Q: What does r2SCAN+rVV10 give for MoSe (P6_3/m)?
A: The energy of formation is -0.47 eV/atom.
In the lab, Mo6Se6 (phase not stated) shows a formation enthalpy of -478.4 kJ/mol, or -0.4132 eV/atom (298 K, fluorine combustion calorimetry).

Task: estimate the r2SCAN+rVV10 result for argentic oxide (Cccm).
Answer: volume 13.8 Å³/atom
In the lab, AgO (C2/c) shows a volume of 13.31 Å³/atom (diffraction).

Task: estimate the HSE06 result for caesium lithium yttrium chloride (P-3m1).
Answer: theoretical band gap 6.36 eV
Experimentally, Cs2LiYCl6 (Fm-3m) has a band gap of 7.5 eV (estimate from optical spectroscopy).

Q: What does r²SCAN give for Ca3Zn3Te2O12 (Ia-3d)?
A: The net moment is 0.00 μB/atom.

Task: estimate the r2SCAN+rVV10 result for Cu2ICl (I-42d).
Answer: mean electron mass 0.23 m_e

Q: What does r2SCAN+rVV10 give for Cs2Pt2Bi2I (I4/mmm)?
A: The ratio of the middle to the lowest plasma frequency is 7.8.

Task: estimate the r2SCAN+rVV10 result for Tl2PoI6 (Fm-3m).
Answer: energy of formation -0.42 eV/atom

Task: estimate the r²SCAN result for Ra2BiTaO6 (R-3).
Answer: energy of formation -2.71 eV/atom

Task: estimate the HSE06 result for α-anhydrous cadmium sulfate (Pmn2_1).
Answer: theoretical band gap 5.26 eV

Task: estimate the GGA-PBEsol result for LiCu2Si2 (I4/mmm).
Answer: volume 14.4 Å³/atom

Q: What does r2SCAN+rVV10 give for LaH4 (I4/mmm)?
A: The energy of formation is -0.31 eV/atom.

Task: estimate the r2SCAN with the coupling to phonons result for Y3Sc6Tl2PbC3 (C2/m).
Answer: Sommerfeld coefficient γ in r2SCAN 13.01 mJ/(mol K²)

Q: What does r2SCAN+rVV10 give for orthorhombic barium dihydride?
A: The density is 4.25 g/cm³, the energy above competing phases is -239 meV/atom and the cohesive energy is 2.96 eV/atom.
Experiment gives it a density of 4.21 g/cm³ (273 K, printed as specific gravity).

Task: estimate the r2SCAN+rVV10 result for CsTlTeS2 (Cc).
Answer: density 5.51 g/cm³, energy above competing phases 27 meV/atom and cohesive energy 3.01 eV/atom

Task: estimate the optB86b-vdW result for Na4HgP2 (R-3m).
Answer: density 3.23 g/cm³ and energy above competing phases -1 meV/atom

Q: What does r2SCAN+rVV10 with independent particles and HSE06's gap, at long wavelengths give for Ca2SnSe4 (Cmmm)?
A: The long-wave birefringence by independent particles is 0.125 and the long-wave refractive index by independent particles is 2.51.

Q: What does r²SCAN give for TiSnO4 (Pnc2)?
A: The static permittivity is 20.8.

Q: What does r²SCAN give for YbPdCd (P-62m)?
A: The density is 10.05 g/cm³, the energy above competing phases is -31 meV/atom, the cohesive energy is 3.09 eV/atom and the states at Fermi level is 0.63 per eV per atom.

Task: estimate the r2SCAN+rVV10 result for LuCI (C2/m).
Answer: least plasma energy over polarisations 0.80 eV, share of sunlight that a flat surface absorbs 62 %, plasmonic quality −ε1/ε2 at 633 nm 0.00, reflectance at 633 nm 34 %, contrast of the reflectance between polarisations at 633 nm 63 points and transmittance of daylight through a film 10 nm thick 88 %

Q: What does HSE06 give for CuScTe2 (P3m1)?
A: The theoretical least direct gap is 1.61 eV, the density is 5.74 g/cm³ and the energy above competing phases is 32 meV/atom.

Q: What does r2SCAN, for the best-conducting or the mean polarisation give for SrRh4Ga3Ge3 (P-6m2)?
A: The energy of the lowest plasmon for the best-conducting or the mean polarisation is 15.16 eV.

Task: estimate the r²SCAN result for Pt4Sn3Sb2Se3 (R3).
Answer: net moment 0.00 μB/atom

Q: What does r2SCAN+rVV10 give for Sr3Sc2O5Te (P4/mmm)?
A: The density-of-states mass of the electrons is 0.52 mₑ, the electron mass in the lightest direction is 0.34 mₑ, the electron mass in the heaviest direction is 0.67 mₑ, the electrons' distance to the next band at their edge is 0.30 eV, the density-of-states mass of the holes is 4.03 mₑ and the hole mass in the lightest direction is 0.46 mₑ.

Q: What does r²SCAN give for Cs9Mo6Re5O40 (P1)?
A: The density is 4.26 g/cm³, the energy above competing phases is 35 meV/atom and the cohesive energy is 5.29 eV/atom.

Task: estimate the r2SCAN+rVV10 result for RbNaO (P4/nmm).
Answer: energy of formation -1.27 eV/atom

Q: What does r2SCAN+rVV10 give for K3LiI4 (R3m)?
A: The density is 3.13 g/cm³, the energy above competing phases is 36 meV/atom and the cohesive energy is 2.85 eV/atom.

Q: What does r²SCAN give for bismuth thiochloride (Pnma)?
A: The hole mass in the heaviest direction is 2.78 mₑ, the holes' distance to the next band at their edge is 0.05 eV, the electrons' least distance to the next band, among the states near their edge is 0.00 eV, the holes' least distance to the next band, among the states near their edge is 0.00 eV and the limited density-of-states mass of the electrons in r2SCAN is 1.93 mₑ.

Task: estimate the r2SCAN with spin-orbit coupling result for Tl2PbGeI6 (R3).
Answer: spin splitting at the valence edge in r2SCAN 0.000 meV, Rashba coefficient of the valence edge in r2SCAN 0.11 eV Å, share of the valence edge's spins on one axis in r2SCAN 42 %, overall share of the valence edge's spins on one axis in r2SCAN 42 % and split-off energy of the conduction edge in r2SCAN 0.803 eV

Q: What does r²SCAN give for Ti3Nb3HgIn (R3) (remark: the magnetic order is undecided)?
A: The net moment is 0.00 μB/atom.

Q: What does r2SCAN+D4 give for alpha-iodic acid (hydrogen iodate)?
A: The density is 4.63 g/cm³ and the energy above competing phases is 19 meV/atom.
Experiment gives it a density of 4.629 g/cm³ (273 K).

Q: What does r2SCAN, of the electrons alone, at long wavelengths give for actinium oxybromide (P4/nmm)?
A: The refractive index is 2.016 and the birefringence is 0.039.

Q: What does r2SCAN+rVV10 give for α-zirconium(II) iodide?
A: The share of the heat-carrying phonons' scattering that is by four-phonon collisions at 300 K by the Boltzmann equation in r2SCAN is 4 % and the lattice thermal conductivity in r2SCAN with dispersion forces at 300 K in the best direction is 7.9 W/(m K).